Computed values

PBE+D3(BJ) run on In3Ga3Se5Te in Cm, sheet, 1 layer (remark: doubtful) finished: ionization energy = 5.69 eV
PET-MAD-S 1.6 (machine-learned potential) run on trigonal SrGe₂ in P-3m1, substitutional calcium impurity at the strontium site (Ca_Sr), 1-in-9 replacement finished: energy of substitution = 0.15 eV
LDA run on monoclinic Bi₂Sb₂Te₅Se in Cm (remark: doubtful: it includes the strain energy of another functional's geometry) finished: ΔEf = -0.17 eV/atom
PBEsol run on cubic Ag₆AsPO₈ in P23 finished: ΔEf = -0.85 eV/atom
rev-vdW-DF2 run on trigonal WMo₃Se₅Te₃ in P3m1, neutral hydrogen interstitial defect (Hᵢ), 36 atoms per supercell finished: largest displacement magnitude among host-lattice atoms = 0.082 angstrom
PBE run on orthorhombic HInO₂ in Pmn2₁ finished: length of lattice vector a = 3.336 angstrom, unit cell dimension b = 4.651 angstrom, lattice parameter c = 5.373 angstrom, density = 5.889 g/cm^3, average nearest-neighbor distance ⟨dNN⟩ = 1.447 angstrom, minimum interatomic distance = 1.032 angstrom; vs experiment: a = 3.27, b = 4.56, c = 5.26 Å (diffraction, on the paper's own axes), density = 6.25 g/cm³ (X-ray density)
optB88-vdW run on monoclinic SnPtSe₄ in C2/m, free-standing 2D crystal, thickness of 2 layers finished: ionization energy = 5.59 eV
PBE run on B1 LiCl, (0 0 1) surface, 10.3 Å slab finished: specific surface energy = 0.12 J/m^2
PBEsol run on NaLiCl2 in P4/mmm, neutral Cl vacancy (next to 4 Li and 2 Na), 32-atom cell finished: average outward displacement of the defect's nearest neighbors = 0.010 angstrom, largest displacement magnitude among host-lattice atoms = 0.332 angstrom
rVV10 run on SnGe3Se3Te in Pm, neutral Sn vacancy, 32-atom cell finished: average outward displacement of the defect's nearest neighbors = -0.034 angstrom, largest displacement magnitude among host-lattice atoms = 0.309 angstrom
PBEsol run on monoclinic ordered Sn₀.₂Si₀.₃Ge₀.₅ in Cm (remark: doubtful: it includes the strain energy of another functional's geometry) finished: ΔEf = 0.06 eV/atom
PBEsol run on tetragonal BaSrZrTiO₆ in P4₂/m, substitutional hafnium impurity at the zirconium site (Hf_Zr), 1-in-4 replacement (remark: doubtful) finished: energy of substitution = -0.22 eV
GLLB-SC run on hexagonal BN in P-6m2, free-standing 2D crystal, 1 layer thick (remark: doubtful) finished: conduction-band effective mass = 1.30 mₑ
r²SCAN+rVV10 run on orthorhombic ordered Sn₀.₅Ge₀.₅Se in Pmc2₁, free-standing 2D crystal, thickness of 2 layers (remark: doubtful) finished: ionization energy = 4.94 eV
RPBE run on hexagonal Ti₄InC₂Sb in P-6m2, neutral titanium antisite on the antimony site (Ti_Sb), 32 atoms per supercell finished: electronic density of states near the Fermi level (within about 0.4 eV) = 0.589 states/eV per atom
r²SCAN+D3(BJ) run on α-HgI₂, free-standing 2D crystal, thickness of 3 layers finished: average nearest-neighbor distance ⟨dNN⟩ = 2.827 angstrom, height difference Δz between the highest and lowest atoms = 16.25 angstrom, average interlayer spacing = 6.347 angstrom